{"formula": "TiVO4", "sg": "C2/m", "xc": "r2SCAN", "bulk modulus [GPa]": 180}
{"formula": "Au2 Gd4 O9", "sg": "Pbcn", "xc": "r2SCAN", "bulk modulus [GPa]": 134}
{"formula": "Cu1 Li1 O2", "sg": "C2/c", "xc": "r2SCAN+U", "bulk modulus [GPa]": 86}
{"formula": "C4 Sc3 Ti3", "sg": "C2/m", "xc": "r2SCAN", "bulk modulus [GPa]": 123}
{"formula": "F9 K8 O6 Ta2 Tl3", "sg": "I4mm", "xc": "r2SCAN", "bulk modulus [GPa]": 50}
{"formula": "P1 Ta1", "sg": "P6_3/mmc", "expt.": "P1 Ta1 (I41md): bulk modulus 225 GPa (synchrotron XRD in a diamond anvil cell)", "xc": "r2SCAN", "bulk modulus [GPa]": 210}
{"formula": "Hg2 Pt1", "sg": "P-62m", "xc": "LDA", "bulk modulus [GPa]": 137}
{"formula": "ordered TlGaSe0.5S1.5", "sg": "C2/c", "xc": "r2SCAN", "bulk modulus [GPa]": 31}
{"formula": "Ca2 O10 Pb1 Si2 Ti1", "sg": "P-1", "xc": "r2SCAN", "bulk modulus [GPa]": 125}
{"formula": "Ca12 H2 O33 Ti11", "sg": "P1", "xc": "r2SCAN+U", "bulk modulus [GPa]": 152}
{"formula": "Ag1 As1 Li2 S4", "sg": "I-4", "xc": "r2SCAN+rVV10", "bulk modulus [GPa]": 41}
{"formula": "Ba1 In2 Pt2", "sg": "I4/mmm", "xc": "r2SCAN", "bulk modulus [GPa]": 84}